| crystal | symmetry | case | theory | remark | theoretical bandgap energy [eV] | measured |
|---|---|---|---|---|---|---|
| tiemannite (HgSe) | - | -2.4% equibiaxial strain in (111) | DFT-LDA | - | 0.00 | unstrained HgSe (F-43m): band gap = 0.0 eV (zero-gap material) |
| Ge3N4 | I-43d | -1.2% uniaxial strain along [110] | HSE06@PBE | - | 3.34 | - |
| AgCuBr2 | R-3m, #166 | - | DFT (PBEsol) | doubtful: the gap is so narrow that the bands may be crossed or inverted | 0.06 | - |
| BaLa2TiO6 | R32, #155 | - | r2SCAN0 | - | 4.54 | - |
| KLaHf2O6 | Amm2 | at 8 GPa, started as Cm | DFT (PBE) | - | 3.61 | - |
| Ti2MoPtSi4 | Pm, #6 | +2% equibiaxial strain in (001) | DFT (PBEsol) | - | 0.00 | - |
| Ge4SSe3 | Pm, #6 | uniaxial strain ∥ [010]: -0.5% | DFT-LDA | - | 0.69 | GeS0.25Se0.75 (alloy, Pnma): band gap = 1.27 eV (nanostructure, diffuse reflectance) |
| cotunnite-type TiO2 | Pnma, #62 | - | HSEsol | - | 3.29 | TiO2 (phase not stated): band gap = 2.9 eV |
| Cu2Al5 | P63/mmc | - | r2SCAN meta-GGA | - | 0.00 | - |
| NaBiTiSnO6 | R3, #146 | [11-20] axis strained by -3%, remaining dimensions unchanged | DFT (PBEsol) | - | 2.29 | - |
| GeSb2Te4 | - | sheet, +1.5% biaxial strain in its plane | HSE06@PBE | - | 0.58 | - |
| GeSi2N4 | P21/m, #11 | +1% (100) biaxial strain, out-of-plane dimension fixed | DFT (PBE) | - | 3.24 | - |
| Mg3CdO4 | Pm-3m | - | BLYP | - | 1.10 | - |
| WNbIrPt | Pmm2, #25 | - | DFT (PBE) | - | 0.00 | - |
| AuO2F6 | P-1 | -3% uniaxial strain along [100], other dimensions held | PBEsol+D3(BJ) | - | 0.00 | - |
| Sb2SeTe2 | - | sheet, uniaxially strained by -1.5% along a shortest lattice vector | r2SCAN+D3(BJ) | - | 0.93 | - |